Simulation summary

* LiZnAuSn (F4̄3m, #216): DFT-LDA average DOS within approximately ±0.2 eV of the Fermi level 0.229 states/eV per atom, average band velocity magnitude at E_F 10.73 10⁵ m/s
* ScNbSn₄ (F222, #22): GGA-PBEsol average DOS within approximately ±0.2 eV of the Fermi level 0.407 states/eV per atom
* FeAl (iron monoaluminide) (Pm3̄m, #221): GGA-PBE average DOS within approximately ±0.2 eV of the Fermi level 1.100 states/eV per atom, average band velocity magnitude at E_F 3.067 10⁵ m/s, electron spin polarization in an energy window around E_F -78.00 %, largest on-site spin moment 0.816 Bohr magnetons; vs experimental value: ordered moment 0 μB (for Fe)
* TaNb₄N₅ (R3̄m, #166), at 12 GPa: r2SCAN+rVV10 average DOS within approximately ±0.2 eV of the Fermi level 0.449 states/eV per atom
* LaNi₂Ge₂ (I4/mmm, #139): r2SCAN+rVV10 average DOS within approximately ±0.2 eV of the Fermi level 0.734 states/eV per atom
* BaNi2As2 (C2/m): GGA-PBEsol average DOS within approximately ±0.2 eV of the Fermi level 0.752 states/eV per atom
* TaWSe₄ (P6̄m2, #187), under uniaxial strain of +2% in the [112̄0] direction, other dimensions fixed: PBE+D3(BJ) average DOS within approximately ±0.2 eV of the Fermi level 0.430 states/eV per atom, energy relative to the unstrained structure 4.132 meV/atom, longitudinal stress in uniaxial tension (+) or compression (−) 3.294 GPa
* ReMoO6 (P4/mmm), +1% biaxial strain in the (001) plane: r2SCAN meta-GGA average DOS within approximately ±0.2 eV of the Fermi level 0.160 states/eV per atom, energy relative to the unstrained structure 5.772 meV/atom, mean biaxial stress (tension positive) 6.516 GPa
* TaMo₂ (P3̄m1, #164): r2SCAN meta-GGA average DOS within approximately ±0.2 eV of the Fermi level 0.490 states/eV per atom, average band velocity magnitude at E_F 7.300 10⁵ m/s
* Pt₃Al (Pm3̄m, #221): r2SCAN meta-GGA average DOS within approximately ±0.2 eV of the Fermi level 0.636 states/eV per atom, average band velocity magnitude at E_F 4.026 10⁵ m/s
* CaAg₄Bi₂ (R3̄m, #166): GGA-PBE average DOS within approximately ±0.2 eV of the Fermi level 0.179 states/eV per atom
* Mn₃Ru₃Ge₂ (Amm2, #38), at the lattice parameters of Mn₃Co₃Ge₂: PW91 average DOS within approximately ±0.2 eV of the Fermi level 0.957 states/eV per atom, electron spin polarization in an energy window around E_F 12.80 %, largest on-site spin moment 1.970 Bohr magnetons
* HgZn₂Sn (F4̄3m, #216), at 1 GPa: GGA-PBEsol average DOS within approximately ±0.2 eV of the Fermi level 0.380 states/eV per atom, average band velocity magnitude at E_F 11.48 10⁵ m/s
* Ta (Im-3m): GGA-PBE average DOS within approximately ±0.2 eV of the Fermi level 1.354 states/eV per atom, average band velocity magnitude at E_F 5.845 10⁵ m/s
* antifluorite dimagnesium plumbide, ε_biax = +0.75% in the (001) plane: DFT-LDA (remark: doubtful: the k-mesh, or the interpolation on it, may be too coarse) average DOS within approximately ±0.2 eV of the Fermi level 0.120 states/eV per atom
* Ba₂MgCrO₆ (P4/mmm, #123): r2SCAN meta-GGA average DOS within approximately ±0.2 eV of the Fermi level 0.354 states/eV per atom
* HfNbTi2Si4 (Pmmm), at 2.5 GPa: GGA-PBE average DOS within approximately ±0.2 eV of the Fermi level 0.567 states/eV per atom
* PbHgTe₂ (R3̄m, #166): GGA-PBE average DOS within approximately ±0.2 eV of the Fermi level 0.354 states/eV per atom, average band velocity magnitude at E_F 7.311 10⁵ m/s
* ZnCd₂SnO₅ (P3m1, #156): DFT-LDA (remark: doubtful) average DOS within approximately ±0.2 eV of the Fermi level 0.209 states/eV per atom
* NbW₂Mo₂ (Fmm2, #42), under biaxial strain of +1.5% in the (001) plane, other dimensions fixed: rSCAN average DOS within approximately ±0.2 eV of the Fermi level 0.455 states/eV per atom
* Pb2FeTaO6 (P4/mmm): GGA-PBE average DOS within approximately ±0.2 eV of the Fermi level 0.267 states/eV per atom, electron spin polarization in an energy window around E_F -52.49 %, largest on-site spin moment 3.518 Bohr magnetons; vs experimental value: Pb2FeTaO6 (alloy, R3m): ordered moment 3.08 μB (for Fe, 10 K, neutron powder diffraction)
* NbS₂ (niobium disulphide), sheet: GGA-PBEsol average DOS within approximately ±0.2 eV of the Fermi level 0.837 states/eV per atom
* ZrTiH₂ (Pmmm, #47), +3% strain applied along the [010] axis: AM05 average DOS within approximately ±0.2 eV of the Fermi level 0.591 states/eV per atom, average band velocity magnitude at E_F 2.813 10⁵ m/s, energy relative to the unstrained structure 4.182 meV/atom, longitudinal stress in uniaxial tension (+) or compression (−) 3.498 GPa
* Ba2SnTe4 (I4/mmm): GGA-PBEsol average DOS within approximately ±0.2 eV of the Fermi level 0.752 states/eV per atom